Simulation summary

formula	space group	method	remark	result	observed
tetragonal nickel cobalt molybdenum sulfide (NiCoMoS4)	#111	r²SCAN+rVV10	-	atomic volume 19 Å³ per atom	-
cubic strontium iron oxide (Sr3Fe4O9)	#204	r²SCAN+U	-	energy gain of noncollinear order over the lowest collinear state 8.8 meV per magnetic atom; energy gain of noncollinear order at fixed geometry 9.6 meV per magnetic atom; noncoplanar energy gain ΔE vs. the lowest collinear or coplanar spin arrangement 3.0 meV per magnetic atom; energy gain ΔE of the lowest spin order identified, collinear or noncollinear, vs. the candidate's own order 8.8 meV per magnetic atom; spin-spin angle θij of the nearest noncollinear pair 125 °; net moment per magnetic atom from an unconstrained noncollinear calculation 0.00 Bohr magnetons	-
tetragonal intermetallic Mn4Ni3Cu8Au	#99	r²SCAN	-	atomic volume 12 Å³ per atom	-
ScIrH3	P4/mbm	r²SCAN	-	B0 149 GPa	-
tetragonal yttrium indium nitride (Y4InN5)	#87	GGA-PBEsol	-	magnetic moment 0.0 μB per atom	-
triclinic GeBN2Cl	#1	r²SCAN+rVV10	-	magnetic moment 0.0 μB per atom	-
MoSi2-type FeAl2	I4/mmm	r²SCAN, under hydrostatic pressure	-	bulk modulus K under hydrostatic loading 125 GPa	-
Li5NiO4	Pmmn	r²SCAN+U	-	calculated Eg^dir 2.29 eV	-
triclinic SrTaSO7	#1	r²SCAN	-	ΔHf -2.4 eV/atom	-
umangite (Cu3Se2)	-	r²SCAN+rVV10	-	atomic volume 17 Å³ per atom	volume = 17.54 Å³/atom (diffraction)
La2O3	Pbcn	r²SCAN	-	ΔHf -3.6 eV/atom	La2O3 (hexagonal, P-3m1): formation enthalpy = -428.7 kcal/mol (298.15 K)
Sb2S	R-3m	r²SCAN+rVV10	-	magnetic moment 0.0 μB per atom	-
monoclinic Mg3(PO4)2·8H2O	#15	HSE06	-	calculated Eg^dir 6.98 eV	-
antiperovskite Mg3AsN	Pm-3m	r²SCAN	-	calculated density 3.62 g/cm3; energy relative to the most stable decomposition products -35 meV/atom; cohesive energy Ec 3.45 eV/atom	-
orthorhombic ferric arsenate (FeAsO4)	#20	r²SCAN+U+rVV10	-	magnetic moment 0.0 μB per atom	-
monoclinic HfSe2S (10-3)	#11	r²SCAN+rVV10	perhaps lowered by a distortion	E_surf 0.3 J m-2	-